compound	symmetry	case	measured	method	remark	result
PbSnI6	-	sheet	-	HSE06+D3(BJ)	-	theoretical smallest direct gap 1.738 eV
SnPbAu2O4	P-3m1	at 5 GPa	-	GGA-PBE	-	change in volume -5.996 %
NbTaY3La3O14	P1	-1.6% biaxial strain in the (001) plane	-	GGA-PBEsol	-	electron effective mass 1.84 m_e
CdSb	Pbca	-	formation enthalpy = -14.4 kJ/mol (298 K)	r²SCAN	doubtful: it includes the strain energy of another functional's geometry	formation energy -0.10 eV/atom
HgCdTe2	P3m1	-	-	r²SCAN	-	lowest optical phonon at the zone centre (negative if imaginary) 22.16 cm⁻¹
orthorhombic perovskite TiBaO3	-	-	-	GGA-PBEsol	doubtful	lowest optical phonon at the zone centre (negative if imaginary) -76.96 cm⁻¹
GaAuTe2	P3m1	+2% biaxial strain in the (0001) plane, other dimensions held	-	optB88-vdW	doubtful	mean Fermi velocity 3.536 10⁵ m/s
PVO3	P4mm	at 5 GPa	-	GGA-PBEsol	-	lattice constant a 3.730 Å; lattice constant c 3.985 Å; density 3.891 g/cm³; mean distance to the nearest neighbour 1.838 Å
Ga2NiLa	Cmmm	at 3 GPa	-	r²SCAN	-	longest distance from La to its first shell of neighbours 3.339 Å; change in volume -3.070 %
WTe2	R3m	-	WTe2 (1T', 6-layer polytype): band gap = 0.06 eV (quantum spin Hall monolayer on bilayer graphene/6H-SiC, ARPES)	HSE06@PBE	-	theoretical band gap 1.24 eV
B27 FeB	-	spins ferromagnetic	FeB (Pnma): ordered moment = 1.1 μB (for Fe, 4 K, magnetisation)	AM05	-	density of states within about 0.2 eV of the Fermi level 0.810 states/eV per atom; spin polarisation near the Fermi level -78.36 %; largest spin moment on one atom 1.144 μB
rock-salt AgCl	Fm-3m	-	-	GGA-PBE	-	hole mass (harmonic mean over directions) 0.732 m_e
GeSe	-	sheet	-	GGA-PBEsol	without LO-TO splitting	highest zone-center phonon 236 cm-1
SnSi5Ge6	Cm	-	-	GGA-PBE	-	volume 23.1 Å³/atom
TaTiW2	F-43m	-	-	GGA-PBEsol	-	volume 16.1 Å³/atom
In2CdSiO6	P-6m2	-	-	MACE-MPA-0 (machine-learned potential)	-	formation energy -1.67 eV/atom
Zr3Hf2Se10	R-3m	-	-	MACE-MPA-0 (machine-learned potential)	-	formation energy -1.09 eV/atom
Zn2SSe	P-4m2	-0.8% biaxial strain in the (001) plane	-	Stillinger-Weber (force field)	-	volume 21.3 Å³/atom
NiPd	R-3m	started as R-3m	-	LDA	-	magnetic moment 0.50 μB/atom
ZnO	P42/mnm	-	ZnO (zincite, P63mc): density = 5.6 g/cm³ (synthetic)	GGA-PBE	-	density 5.202 g/cm³; mean distance to the nearest neighbour 1.971 Å; lattice constant a 5.623 Å; lattice constant c 3.287 Å; shortest distance from Zn to another atom 1.971 Å
Ru2TaN3	P-3m1	at 9 GPa	-	GGA-PBEsol	doubtful	density of states within about 0.2 eV of the Fermi level 0.291 states/eV per atom
SnCdSeTe	P3m1	-	-	PET-OMAD-S (machine-learned potential)	-	volume 32.9 Å³/atom
Sn2HfRuO6	C2/m	-	-	GGA-PBE	-	theoretical band gap 0.00 eV
IrPd3Si4	Pm	-	-	GGA-PBE	-	density of states within about 0.2 eV of the Fermi level 0.238 states/eV per atom